First-principles data

At the DFT-LDA level, In$_{4}$ScSbAs$_{5}$N [P3m1] (on the lattice of In4ScAlAs5N) shows a density of states within about 0.4 eV of the Fermi level of 0.264 states/eV per atom.

According to r²SCAN, graphite (C) [P63/mmc] (remark: doubtful: it includes the strain energy of another functional's geometry) has an energy relative to the R-3m (form 1) structure of -2.26 meV/atom.

At the r²SCAN level, PtAu$_{4}$ [Immm] shows a density of states within about 0.2 eV of the Fermi level of 0.324 states/eV per atom.

According to optB88-vdW, Ni$_{2}$OSCl$_{2}$ [Pmm2] has a formation energy of -0.81 eV/atom.

According to PET-MAD-S 1.6 (machine-learned potential), Ba$_{2}$Zr$_{6}$BCl$_{17}$ [I4/m] (-1.2% biaxial strain in the (110) plane) has an energy relative to the unstrained cell of 1.531 meV/atom and a mean in-plane stress, positive in tension of -0.746 GPa.

According to r²SCAN, Co2NCl [P3m1] (remark: doubtful: it includes the strain energy of another functional's geometry) has a formation energy of -0.06 eV/atom.

According to GGA-PBEsol, Ge$_{3}$Si [Pmn2$_{1}$] (-0.75% uniaxial strain along [001]) has a lattice constant a of 3.968 Å, a lattice constant b of 6.535 Å, a lattice constant c of 6.803 Å, a density of 4.631 g/cm³, a mean distance to the nearest neighbour of 2.401 Å and a shortest distance from Ge to its first shell of neighbours of 2.390 Å.

At the GGA-PBEsol level, WMoS$_{4}$ [P$\bar{6}$m2] (remark: doubtful: it includes the strain energy of another functional's geometry) shows a formation energy of -0.96 eV/atom.

At the GGA-PBEsol level, Cs$_{2}$Cd$_{2}$Cl$_{3}$Br$_{3}$ [Pmm2] shows a volume of 30.5 Å³/atom.

According to GGA-PBEsol, Hf$_{3}$Mo$_{3}$C$_{2}$N$_{4}$ [P$\bar{3}$m1] has a volume of 11.2 Å³/atom.

At the GGA-PBEsol level, alpha-NaOH [Cmcm] (+4.5% biaxial strain in the (001) plane) shows a mean electron effective mass of 0.48 m_e.

According to GGA-PBE, Ga$_{3}$NPAs [Cm] (+0.5% biaxial strain in the (001) plane) has a density of states within about 0.4 eV of the Fermi level of 0.029 states/eV per atom.

At the GGA-PBE level, SnGeSi2O8 [Cmmm] shows a volume of 9.6 Å³/atom.

At the mBJ level, Ba$_{2}$HgB$_{2}$O$_{6}$ [R$\bar{3}$m] (at 7.5 GPa) (remark: doubtful) shows a hole mass (harmonic mean over directions) of 1.473 m_e.

At the DFT-LDA level, Pb$_{3}$HfZr$_{2}$O$_{9}$ [Cmmm] (remark: doubtful) shows a mean electron effective mass of 0.29 m_e.

According to SevenNet-l3i5 (machine-learned potential), TiGaO$_{3}$ [R3c] has a formation energy of -2.27 eV/atom.

At the GGA-PBEsol level, alpha-Ti [P63/mmc] (+0.75% uniaxial strain along [0001]) shows a lattice constant a of 2.894 Å, a lattice constant c of 4.623 Å, a density of 4.741 g/cm³, a mean distance to the nearest neighbour of 2.852 Å, a shortest distance from Ti to its first shell of neighbours of 2.852 Å and a longest distance from Ti to its first shell of neighbours of 2.894 Å. Experiment gives unstrained Ti (P63/mmc) a = 2.952, c = 4.685 Å (polycrystal, 300 K, X-ray diffraction). Experiment gives unstrained Ti (hexagonal, P63/mmc) a density of 4.54 g/cm³.

According to vdW-DF2, RbKCa$_{2}$F$_{6}$ [Fm$\bar{3}$m] (remark: doubtful) has a hole mass (harmonic mean over directions) of 3.810 m_e.

At the HSE06@PBE level, TaNbO5 [Pm] (at 3 GPa) shows a computed smallest direct gap of 4.381 eV.

At the PBEsol+D3(BJ) level, Sb [Pm-3m] (remark: doubtful) shows a density of states within about 0.2 eV of the Fermi level of 0.472 states/eV per atom.

According to DFT-LDA, Cu$_{4}$InGa$_{3}$O$_{8}$ [C2/m] (+1.6% biaxial strain in the (001) plane, other dimensions held) (remark: doubtful) has an energy relative to the unstrained cell of 7.961 meV/atom.

At the GGA-PBE level, Ag$_{3}$Bi$_{2}$SbSe$_{6}$ [P$\bar{3}$m1] (+1.2% shear strain between [1-100] and [0001]) shows an energy relative to the unstrained cell of 0.205 meV/atom and a shear stress of 0.226 GPa.

At the GGA-PBE level, TaNbAsP [Imm2] (-2% biaxial strain in the (001) plane) shows a density of states within about 0.2 eV of the Fermi level of 0.145 states/eV per atom, an energy relative to the unstrained cell of 15.04 meV/atom and a mean in-plane stress, positive in tension of -7.173 GPa.

According to MEAM (force field), AlN (-0.8% biaxial strain in the (10-10) plane) has a volume of 10.4 Å³/atom. In the lab, unstrained AlN (P63mc) shows a volume of 10.43 Å³/atom (diffraction).

At the LAK level, CoNi$_{2}$Si$_{6}$ [I4/mmm] (at 6 GPa) shows a density of states within about 0.2 eV of the Fermi level of 0.116 states/eV per atom.

According to GGA-PBE, BaHfO$_{2}$F$_{2}$ [R3m] (at 4.5 GPa) has a computed band gap of 4.71 eV.

According to r²SCAN, sulvanite Cu$_{3}$NbS$_{4}$ [P$\bar{4}$3m] has a Poisson's ratio (Hill average) of 0.243, a longitudinal speed of sound in a polycrystal of 4.307 km/s, a transverse speed of sound in a polycrystal of 2.508 km/s and an elastic Debye temperature of 302.1 K.

At the GGA-PBEsol level, CaCdZnO$_{3}$ [P3m1] (-4.5% biaxial strain in the (0001) plane) shows a volume of 14.3 Å³/atom.

According to GGA-PBE, Li$_{2}$FeTe$_{2}$ [P$\bar{4}$m2] (-1% biaxial strain in the (001) plane) (remark: not the ground state) has a volume of 25.6 Å³/atom.

According to GGA-PBE, diopside (CaMgSi$_{2}$O$_{6}$) [C2/c] (+0.75% uniaxial strain along [010]) has a lattice constant a of 9.871 Å, a lattice constant b of 9.095 Å, a lattice constant c of 5.326 Å, a density of 3.137 g/cm³, a mean distance to the nearest neighbour of 1.746 Å and a shortest distance from Ca to its first shell of neighbours of 2.345 Å. In the lab, CaMgSi2O6 (C2/c) shows a = 9.752, b = 8.926, c = 5.248 Å (powder XRD, on the paper's own axes). In the lab, unstrained CaMgSi2O6 (diopside, C2/c) shows a density of 3.29 g/cm³ (specific gravity).

According to r²SCAN, GeTi3O8 [C2] has a computed band gap of 3.88 eV.

According to r²SCAN, TaNbN$_{2}$ [P$\bar{6}$m2] (+1.5% biaxial strain in the (0001) plane) has a density of states within about 0.2 eV of the Fermi level of 0.179 states/eV per atom and a mean Fermi velocity of 4.836 10⁵ m/s.